{"compound": "Ba1 Na1 Nb1 O6 Ti1", "space_group": "R3m", "method": "r2SCAN+rVV10", "cell volume per atom [Å³ per atom]": 12.6}
{"compound": "OsSi7", "space_group": "R-3", "method": "DFT (r2SCAN)", "cell volume per atom [Å³ per atom]": 16.1}
{"compound": "Ca1 Mg1 S8 Tm5", "space_group": "Cmc21", "method": "DFT (r2SCAN)", "cell volume per atom [Å³ per atom]": 20.9}
{"compound": "Cu2 O5 Y2", "space_group": "Pna21", "method": "r2SCAN+U", "cell volume per atom [Å³ per atom]": 13.1, "experimental value": "volume 13.05 Å³/atom (diffraction)"}
{"compound": "FeCoPt", "space_group": "Imma", "method": "DFT (r2SCAN)", "cell volume per atom [Å³ per atom]": 12.7}
{"compound": "Ba1 Pd1", "space_group": "P63/mmc", "method": "DFT (r2SCAN)", "cell volume per atom [Å³ per atom]": 31.1}
{"compound": "Mg9 Na7 Sr8", "space_group": "P-3m1", "method": "DFT (r2SCAN)", "cell volume per atom [Å³ per atom]": 35.7}
{"compound": "Cs2AgIn3Te6", "space_group": "C2/c", "method": "DFT (r2SCAN)", "cell volume per atom [Å³ per atom]": 41.0}
{"compound": "Al1 Mo2 Nb1", "space_group": "P42/mmc", "method": "DFT (r2SCAN)", "cell volume per atom [Å³ per atom]": 15.8}
{"compound": "Bi2 O7 Ti2", "space_group": "P21", "method": "DFT (r2SCAN)", "cell volume per atom [Å³ per atom]": 12.8}
{"compound": "Hf1 Mg4 N4", "space_group": "I-4", "method": "DFT (r2SCAN)", "cell volume per atom [Å³ per atom]": 16.3}
{"compound": "BeMo2O4", "space_group": "Ima2", "method": "r2SCAN+U", "cell volume per atom [Å³ per atom]": 10.2}
{"compound": "Ga1 Si1 Y1", "space_group": "Cmcm", "method": "DFT (r2SCAN)", "cell volume per atom [Å³ per atom]": 19.6}
{"compound": "Ga2 Li1 Sb1 Sn1", "space_group": "P-4m2", "method": "DFT (r2SCAN)", "cell volume per atom [Å³ per atom]": 24.5}
{"compound": "Cr1 Mg7 N12 Sn4", "space_group": "Pmn21", "method": "DFT (r2SCAN)", "cell volume per atom [Å³ per atom]": 13.2}
{"compound": "Cu1 Si1 Te1 Ti1", "space_group": "P4/nmm", "method": "DFT (r2SCAN)", "cell volume per atom [Å³ per atom]": 17.2}
{"compound": "ordered Na0.25Li1.75ZnSeS", "space_group": "P3m1", "method": "DFT (r2SCAN)", "cell volume per atom [Å³ per atom]": 18.4}
{"compound": "F1 La4 N1 O2 Te2", "space_group": "C222", "method": "DFT (r2SCAN)", "cell volume per atom [Å³ per atom]": 22.9}
{"compound": "Cu1 O2 Pd1", "space_group": "I41/amd", "method": "r2SCAN+U", "cell volume per atom [Å³ per atom]": 11.7}
{"compound": "As1 Ba2 H2 P1 Sr2", "space_group": "P21", "method": "r2SCAN+rVV10", "cell volume per atom [Å³ per atom]": 27.6}
{"compound": "Ra3Bi4O12", "space_group": "Im-3m", "method": "DFT (r2SCAN)", "cell volume per atom [Å³ per atom]": 16.9}
{"compound": "Cs2In2O3", "space_group": "P21/c", "method": "DFT (r2SCAN)", "cell volume per atom [Å³ per atom]": 22.1}
{"compound": "As5 Br1 Cl2 Ga5 H5 I2", "space_group": "P3m1", "method": "HSE06+D3", "cell volume per atom [Å³ per atom]": 22.1}
{"compound": "B2 Ge1 Mg1 O6", "space_group": "R-3", "method": "DFT (r2SCAN)", "cell volume per atom [Å³ per atom]": 8.7}
{"compound": "ordered Na2In0.5Ga1.5BiSb7", "space_group": "Pm", "method": "r2SCAN+rVV10", "cell volume per atom [Å³ per atom]": 31.0}
{"compound": "Si2 Te3", "space_group": "C2", "method": "HSE06+D3", "cell volume per atom [Å³ per atom]": 29.9}
{"compound": "Cd1 Cl3 Rb1", "space_group": "Pnma", "method": "r2SCAN+rVV10", "cell volume per atom [Å³ per atom]": 26.6, "experimental value": "volume 26.90 Å³/atom (diffraction)"}
{"compound": "P2-NaCoO2", "space_group": "P63/mmc", "method": "r2SCAN+U", "cell volume per atom [Å³ per atom]": 9.3}
{"compound": "Y2Zr3Pt6Sb6", "space_group": "Cm", "method": "DFT (r2SCAN)", "cell volume per atom [Å³ per atom]": 23.4}
{"compound": "Al4 Cu3 Ga4 Ni1", "space_group": "R-3m", "method": "DFT (r2SCAN)", "cell volume per atom [Å³ per atom]": 15.4}
{"compound": "Mo2Co", "space_group": "I4/mcm", "method": "DFT (r2SCAN)", "cell volume per atom [Å³ per atom]": 13.9}
{"compound": "Ca1 Nb2 O6", "space_group": "P-3", "method": "DFT (r2SCAN)", "cell volume per atom [Å³ per atom]": 13.3, "experimental value": "Ca1 Nb2 O6 (Pbcn): volume 12.41 Å³/atom (diffraction)"}